## Sc2AlN3 (P-3m1)
DFT-PBEsol results
V/N: 10 Å³/atom

## LaAuGe (P63mc, No. 186), +1.6% axial strain in the [0001] direction
DFT-PBEsol results
V/N: 23 Å³/atom
experiment: unstrained LaAuGe (P63mc): volume = 23.45 Å³/atom (diffraction)

## Hf3TiH8 (I4/mmm)
PET-OMAD-S (machine-learned potential) results
elastic stiffness coefficient c44: 24.96 GPa
ω_max(Γ) of the simulation cell: 1394 cm-1
E_mix (ref. TiH2 and HfH2, both I4/mmm): 4.939 meV per atom
isotropic Poisson ratio (VRH): 0.433
isotropic aggregate V_P: 4.003 km s⁻¹
transverse elastic wave velocity in the polycrystal: 1.372 km s⁻¹

## hexagonal lanthanum oxysulfide, +2.4% isotropic strain within the (0001) plane
PBE+D3(BJ) results
directionally averaged hole effective mass (harmonic mean): 2.048 mₑ
E_strained − E_unstrained: 12.17 meV per atom
average in-plane stress (tensile positive): 3.960 GPa

## 3R-silver indium oxide, +3.6% biaxial strain parallel to (0001), zero out-of-plane strain
DFT-PBEsol results
avg. NN distance r_NN: 2.122 angstrom
shortest Ag–neighbor distance in the first coordination shell: 2.087 angstrom
longest center-to-vertex distance in the Ag coordination polyhedron: 2.087 angstrom

## InI (Cmcm), at 3 GPa
PET-OMAD-S (machine-learned potential) results
Hill-averaged shear modulus G_H: 14.33 GPa
Hill-averaged Young's modulus: 37.99 GPa
isotropic Poisson ratio (VRH): 0.325
isotropic aggregate V_P: 2.915 km s⁻¹
transverse elastic wave velocity in the polycrystal: 1.484 km s⁻¹
elastic Debye temperature θ_D: 157.9 K

## LuBi2O4I (P4/mmm, No. 123)
DFT-r2SCAN results
V/N: 18 Å³/atom
experiment: volume = 17.89 Å³/atom (diffraction)

## VTa2C3 (P-3m1), on the lattice of ZrTa2C3
DFT-PBEsol results
DOS within ~0.2 eV of E_F: 0.481 states/eV per atom

## AlBNP (P3m1, No. 156), at 2 GPa
DFT-PBEsol results
V/N: 11 Å³/atom

## ordered Sc0.5In0.5N (P4/mmm, No. 123), -3% isotropic strain within the (001) plane
GW (G₀W₀@PBE) results
calculated min. direct gap: 1.823 eV

## KO3Cl phase II
DFT-HSE06 results
calculated min. direct gap: 6.689 eV
experiment: KO3Cl (P21/m): band gap = 8.0 eV (reflection and photoemission yield spectra)

## CdZnSSe (R3m)
DFT-PBEsol results
Hill-averaged shear modulus G_H: 21.50 GPa
Hill-averaged Young's modulus: 57.70 GPa
elastic stiffness coefficient c11: 90.16 GPa
elastic stiffness coefficient c12: 42.23 GPa
elastic stiffness coefficient c13: 42.71 GPa

## rock-salt CsF (Fm-3m), -1% biaxial strain in the (001) plane
DFT-r2SCAN results
directionally averaged hole effective mass (harmonic mean): 1.867 mₑ
E_strained − E_unstrained: 1.405 meV per atom
average in-plane stress (tensile positive): -0.641 GPa

## rock-salt sodium fluoride, -2% axial strain in the [110] direction
DFT-PBEsol results
density: 2.833 g/cm^3
avg. NN distance r_NN: 2.303 angstrom
shortest F–neighbor distance in the first coordination shell: 2.303 angstrom
longest center-to-vertex distance in the F coordination polyhedron: 2.322 angstrom
⟨ε_⊥⟩: 0.521 %
experiment: unstrained NaF (cubic, Fm-3m): density = 2.79 g/cm³ (single crystal, 298 K)

## Li2CN2 (lithium cyanamide) (I4/mmm, No. 139), strained +1.8% in shear between [100] and [001]
WC results
calculated E_g: 3.8 eV

## ordered PbSe0.75S0.25 (Pm-3m, No. 221)
WC results
remark: doubtful: it includes the strain energy of another functional's geometry
E_mix (ref. PbSe and PbS, both Fm-3m): 9.564 meV per atom

## ZnSiN2 (R-3m), -0.8% biaxial strain in the (0001) plane
mBJ results
calculated min. direct gap: 4.196 eV

## zinc-blende ZnS, at 6 GPa
AM05 results
directionally averaged hole effective mass (harmonic mean): 0.369 mₑ
experiment: ZnS (zincblende, F-43m) at ambient pressure: hole mass = 0.59 m_e (300 K)

## ZrV (Pm-3m, No. 221)
SevenNet-0 (machine-learned potential) results
V/N: 18 Å³/atom

## CaMgS2 (P4/mmm)
DFT-PBEsol results
Hill-averaged shear modulus G_H: 45.61 GPa
Hill-averaged Young's modulus: 111.8 GPa
ω_max(Γ) of the simulation cell: 321.4 cm-1
E_mix (ref. CaS and MgS, both Fm-3m): 71.12 meV per atom
isotropic Poisson ratio (VRH): 0.226
isotropic aggregate V_P: 6.970 km s⁻¹

## Ti2InB (P63/mmc)
DFT-PBEsol results
lowest optical-branch frequency at the BZ center (negative for an imaginary mode): 62.87 cm-1
e-ph resistivity at 300 K (I ∥ ab): 16.05 μΩ cm
phonon-induced electrical resistivity in the c direction at 300 K: 76.59 μΩ cm
λ_ep: 0.339
average distance an electron travels between collisions at 300 K: 5.897 nm

## ordered Ge0.125Si0.875 (P3m1, No. 156)
DFT-PBEsol results
elastic stiffness coefficient c33: 206.1 GPa
elastic stiffness coefficient c44: 46.67 GPa
isotropic Poisson ratio (VRH): 0.231
Vickers hardness predicted by an empirical model: 8.977 GPa
isotropic aggregate V_P: 7.863 km s⁻¹
transverse elastic wave velocity in the polycrystal: 4.651 km s⁻¹

## BN (boron nitride) (F-43m, No. 216), at 4 GPa
DFT-PBEsol results
Hill-averaged shear modulus G_H: 395.3 GPa
Hill-averaged Young's modulus: 892.1 GPa
elastic stiffness coefficient c11: 810.7 GPa
elastic stiffness coefficient c12: 194.9 GPa
elastic stiffness coefficient c44: 467.2 GPa
experiment: BN (F-43m) at ambient pressure: C44 = 480 GPa; BN (cubic (c-BN), F-43m) at ambient pressure: C12 = 190 GPa; BN (cubic, F-43m) at ambient pressure: shear modulus = 409 GPa, Young's modulus = 850 GPa (ceramic, 298 K), C11 = 820 GPa (298 K)

## Mo2RuCu (P4mm, No. 99)
PET-OMAD-S (machine-learned potential) results
elastic stiffness coefficient c44: 46.68 GPa
isotropic Poisson ratio (VRH): 0.403
isotropic aggregate V_P: 5.523 km s⁻¹
transverse elastic wave velocity in the polycrystal: 2.229 km s⁻¹
elastic Debye temperature θ_D: 312.2 K

## PtAuCu6 (Fm-3m, No. 225)
PET-OMAD-S (machine-learned potential) results
V/N: 13 Å³/atom

## löllingite (iron diarsenide), at 20 GPa
DFT-PBEsol results
lowest optical-branch frequency at the BZ center (negative for an imaginary mode): 136.9 cm-1
average κ_L at 300 K: 65.99 W/(m K)
isotropic average of the lattice thermal conductivity tensor at 300 K in the absence of isotopic disorder: 66.47 W/(m K)

## WZrTi2N2 (Amm2, No. 38)
DFT-PBEsol results
remark: without LO-TO splitting
highest optical phonon frequency at Γ: 675 cm-1

## hexagonal rubidium antimonide (P63/mmc, No. 194)
DFT-PBEsol results
elastic stiffness coefficient c44: 3.89 GPa
isotropic Poisson ratio (VRH): 0.294
isotropic aggregate V_P: 2.352 km s⁻¹
transverse elastic wave velocity in the polycrystal: 1.269 km s⁻¹
elastic Debye temperature θ_D: 116.4 K

## MgGeN2 (magnesium germanium nitride) (R3m, No. 160)
DFT-PBEsol results
Hill-averaged shear modulus G_H: 69.96 GPa
Hill-averaged Young's modulus: 179.7 GPa
elastic stiffness coefficient c11: 260.9 GPa
elastic stiffness coefficient c12: 93.27 GPa
elastic stiffness coefficient c13: 59.34 GPa

## Ca2PI (R-3m, No. 166)
r²SCAN+D4 results
V/N: 29 Å³/atom
experiment: volume = 29.75 Å³/atom (diffraction)

## cubic boron arsenide, +3.6% axial strain in the [111] direction
PET-MAD-S 1.6 (machine-learned potential) results
remark: without LO-TO splitting
highest optical phonon frequency at Γ: 669 cm-1
experiment: unstrained BAs (zinc blende, F-43m): highest zone-centre phonon = 698 cm⁻¹ (single crystal, 294 K, Raman spectroscopy)

## CaSn2Sb2 (P-3m1), on the lattice of CaZn2Sb2
DFT-r2SCAN results
c-axis resistivity–mean free path product: 13.12 10⁻¹⁶ Ω m²